DFT results

Compound	Space group	Case	Method	Remark	Result	measured
wurtzite beryllia	#186	at 10 gigapascals	HSE03	-	computed minimum direct band gap 9.729 eV	BeO (wurtzite, P63mc) at ambient pressure: band gap = 10.6 eV
WGeTi	#107	-	r2SCAN	-	ΔHf -0.21 eV per atom	-
rock-salt lithium chloride	-	(001) in-plane biaxial strain of +1.2%	PBE	-	average electron effective mass 0.47 m_e	-
gamma-zirconium monohydride	-	-	PBE	-	ρλ figure of merit for basal-plane transport 17.95 10⁻¹⁶ Ω m²; ρ × λ parallel to the c axis 8.202 10⁻¹⁶ Ω m²	-
B1 silver(I) chloride	-	at 2 gigapascals	LDA	-	c44 2.92 GPa; VRH Poisson's ratio 0.447	AgCl (Fm-3m) at ambient pressure: C44 = 6.25 GPa (single crystal, 293 K, ultrasonic); AgCl (cerargyrite, Fm-3m) at ambient pressure: Poisson's ratio = 0.41
Au2AgSn	P-6m2	-	r2SCAN+rVV10+SOC	-	average volume per atom 21.1 Å3/atom	-
InAl2As3	P3m1	on the lattice of GaAl2As3	PBEsol	-	computed band-gap energy 0.88 eV	-
wurtzite indium(III) nitride	-	at 3 gigapascals	PET-OMAD-S (machine-learned potential)	-	c44 42.84 GPa; VRH Poisson's ratio 0.351; vL (polycrystal) 5.466 km/s; shear sound speed (polycrystalline) 2.618 km/s; Debye temperature from elastic constants 353.9 K	InN (P63mc): C44 = 55 GPa (film, grazing-incidence inelastic x-ray scattering); InN (P63mc) at ambient pressure: Debye temperature = 660 K (calorimetric, fit over narrow temperature range, heat capacity Debye fit)
NaNbS₂	#194	-	PBEsol	-	frequency of the lowest Γ-point optical mode (negative values denote imaginary frequencies) 52.84 cm^-1; average κL at 300 K 13.90 W/(m·K); phonon thermal conductivity perpendicular to the c-axis at 300 K 18.66 W/(m·K); lattice thermal conductivity κL along c at 300 K 4.386 W/(m·K); directionally averaged lattice thermal conductivity at 300 K without isotope scattering 13.97 W/(m·K)	-
antifluorite lithium selenide	-	-	PBE0	-	computed band-gap energy 4.52 eV	-
HfSiC₂	#156	-	r2SCAN	doubtful	ΔHf -0.21 eV per atom	-
ordered WGe₀.₅Si₀.₅	#187	-	PET-MAD-S 1.6 (machine-learned potential)	-	ΔHf 0.08 eV per atom	-
β-cristobalite silicon dioxide	#122	(110) in-plane biaxial strain of -3%	BKS (force field)	-	average volume per atom 15.7 Å3/atom	unstrained SiO2 (P3221): volume = 12.56 Å³/atom (298 K, diffraction)
rock-salt cesium hydride	-	-	HSE06@PBE	-	computed minimum direct band gap 3.124 eV	band gap = 4.4 eV (at zero pressure)
K4SeS	P4/mmm	-	LDA	-	Debye temperature from elastic constants 218.0 K	-
Cd₂TiSnO₆	#146	-	PBE	-	average electron effective mass 0.32 m_e	-
Pd2Si	P-62m	-	SCAN	-	near-Fermi-level density of states (DOS, window half-width ≈ 0.2 eV) 0.213 states/eV per atom	-
Heusler ZrNi₂Al	-	in the ZrNi₂Ga lattice	PBEsol	-	net magnetization 0.00 μB per atom	-
c-boron phosphide	-	ε_[111] = -1%, uniaxial	PBEsol	without LO-TO splitting	ω_max(Γ) 826 cm^-1	unstrained BP (zinc blende, F-43m): highest zone-centre phonon = 794 cm⁻¹ (300 K, Raman scattering)
Ru₃Cu	#187	-	PBE	-	near-Fermi-level density of states (DOS, window half-width ≈ 0.2 eV) 0.730 states/eV per atom; mean magnitude of the group velocity on the Fermi surface 5.086 10⁵ m/s	-
fcc iridium	-	-	GFN1-xTB (tight binding)	-	average volume per atom 15.3 Å3/atom	volume = 14.15 Å³/atom (diffraction)
GaAl₂N₃	#156	(0001) in-plane biaxial strain of -1%	PBE	-	E(ε) − E(0) 3.451 meV per atom; average in-plane stress (tensile positive) -4.755 GPa	-
LaAlGe (lanthanum aluminum germanide)	#109	(001) in-plane biaxial strain of +2.4%	revPBE+D3(BJ)	-	near-Fermi-level density of states (DOS, window half-width ≈ 0.2 eV) 0.235 states/eV per atom; E(ε) − E(0) 11.15 meV per atom; average in-plane stress (tensile positive) 3.030 GPa	-
zinc-blende aluminium phosphide	-	at 3 gigapascals	PET-MAD-S 1.6 (machine-learned potential)	-	average volume per atom 19.8 Å3/atom	-